Simulation summary

Crystal & Space group & System & Theory & Remark & Result & experiment \\
\hline
trigonal Si$_9$C$_7$ & P3m1, No. 156 & with the lattice vectors of Ge$_9$C$_7$ & r²SCAN+rVV10 & doubtful: a control may not isolate what it is meant to, or may not be quite as described & mean nearest-neighbour distance 1.914 Å; average first-shell bond length around the Si site 2.391 Å & - \\
RbKZnTe & F-43m & - & optB88-vdW & - & hole effective mass m$_h$* harmonically averaged over directions 0.577 m_0; G$_{VRH}$ 8.40 GPa; E$_{VRH}$ 21.34 GPa; elastic constant C$_{11}$ 24.63 GPa; elastic constant C$_{12}$ 10.80 GPa & - \\
27H-SiC & P3m1, No. 156 & +1% uniaxial strain parallel to [11-20] & MS1 & - & computed minimum direct band gap 3.507 eV & unstrained SiC (3C, F-43m): smallest direct gap 6.0 eV (298 K) \\
monoclinic CuLa$_4$O$_7$ & C2/m, No. 12 & +0.8% uniaxial strain parallel to [100] & MACE-MPA-0 (machine-learned potential) & - & average volume per atom 15.5 Å³ per atom & - \\
trigonal GaMoZrC & P3m1, No. 156 & - & MACE-MPA-0 (machine-learned potential) & - & G$_{VRH}$ 63.69 GPa; E$_{VRH}$ 163.5 GPa; elastic constant C$_{11}$ 211.2 GPa; elastic constant C$_{12}$ 78.37 GPa; elastic constant C$_{13}$ 93.50 GPa; elastic constant C$_{33}$ 180.0 GPa & - \\
rhombohedral Ga$_4$AlNSb$_4$ & R3m, No. 160 & - & PET-OMAD-S (machine-learned potential) & - & E$_f$ 0.02 eV per atom & - \\
Fr2TiH6 & P-3m1 & - & r²SCAN & - & elastic constant C$_{13}$ 6.73 GPa; elastic constant C$_{33}$ 15.15 GPa; elastic constant C$_{44}$ 8.28 GPa; Poisson's ratio (Hill) 0.251; v$_L$ (polycrystal) 2.247 km/s; polycrystalline transverse sound velocity 1.295 km/s & - \\
orthorhombic AlZnCo$_2$Rh$_2$Ti$_2$ & Pmmm, No. 47 & - & HSE & - & computed bandgap energy 0.00 eV & - \\
monoclinic AlCuS$_2$ & Cm, No. 8 & - & rSCAN & doubtful: it includes the strain energy of another functional's geometry & energy relative to the I-42d ordering 122.3 meV/atom & - \\
rhombohedral AgKCl$_3$ & R-3c, No. 167 & - & GGA-PBEsol & - & average volume per atom 24.8 Å³ per atom & - \\
monoclinic InK$_3$H$_2$F$_4$ & C2/m, No. 12 & - & TM & doubtful: it includes the strain energy of another functional's geometry & E$_f$ -1.97 eV per atom & - \\
monoclinic Zr$_3$S$_3$Se$_2$Te & Cm, No. 8 & -4.5% (001) biaxial strain, out-of-plane dimension fixed & rev-vdW-DF2 & - & density of states within about 0.2 eV of the Fermi energy 0.184 states/eV per atom; elastic strain energy 40.46 meV/atom; mean in-plane stress σ$_∥$ (positive = tensile) -6.301 GPa & - \\
SrI2 & R-3m & - & r²SCAN+D3(BJ) & - & average volume per atom 45.9 Å³ per atom & SrI2 (Pbca): volume 41.45 Å³/atom (diffraction) \\
WMnMg2O6 & P2_1/c & - & GGA-PBEsol & - & net magnetic moment μ 0.50 μ_B/atom & - \\
orthorhombic Co$_2$Fe$_2$Ni$_3$ & Imm2, No. 44 & - & EV93 & - & net magnetic moment μ 1.49 μ_B/atom & - \\
NiMo7 & P4/mmm & - & DFT-LDA & - & density of states within about 0.2 eV of the Fermi energy 0.897 states/eV per atom & - \\
MnTaSe3 & P21/m & - & r²SCAN+rVV10 & doubtful: it relaxed to a cell whose proportions differ from the given one's by over 8% & average volume per atom 20.7 Å³ per atom & - \\
AgGaS2 & P3m1 & - & r²SCAN & - & E$_f$ -0.51 eV per atom & AgGaS2 (I-42d): formation enthalpy -0.7846 eV/atom (298 K, EMF) \\
stannite SnCdCu$_2$S$_4$ & I-42m, No. 121 & +0.5% uniaxial strain parallel to [100] & GGA-PBEsol & - & elastic strain energy 0.057 meV/atom; uniaxial stress σ (positive in tension) 0.210 GPa & - \\
tetragonal Ga$_4$AlAu$_3$Sr$_2$ & P-4m2, No. 115 & - & r²SCAN & - & ρ$_{calc}$ 8.418 g/cm³; mean nearest-neighbour distance 2.755 Å; a 4.403 Å; cell parameter along the c axis 10.91 Å; average first-shell bond length around the Ga site 2.624 Å & - \\
tetragonal ZnCo$_2$Sc$_3$ & P4/mmm, No. 123 & - & PET-OMat-S (machine-learned potential) & - & elastic constant C$_{44}$ 53.41 GPa; Poisson's ratio (Hill) 0.292; v$_L$ (polycrystal) 5.441 km/s; polycrystalline transverse sound velocity 2.946 km/s; Debye temperature from elastic constants 385.0 K & - \\
hexagonal Bi$_2$In & P6/mmm, No. 191 & +1.6% uniaxial deformation along [1-100], cell otherwise fixed & DFT-LDA & - & density of states within about 0.2 eV of the Fermi energy 0.526 states/eV per atom & - \\
corundum-type V$_2$O$_3$ & - & +2% uniaxial strain parallel to [11-20] & r²SCAN & - & density of states within about 0.2 eV of the Fermi energy 0.499 states/eV per atom; spin polarization near E$_F$ 100 %; largest atomic spin magnetic moment 1.906 Bohr magnetons; elastic strain energy 0.804 meV/atom; uniaxial stress σ (positive in tension) 2.167 GPa & unstrained V2O3 (R-3c): ordered moment 1.2 μB (for V) \\
tetragonal Rb$_2$GeBr$_4$ & I4/mmm, No. 139 & with the lattice vectors of Cs$_2$GeBr$_4$ & MS0 & - & computed minimum direct band gap 1.469 eV & - \\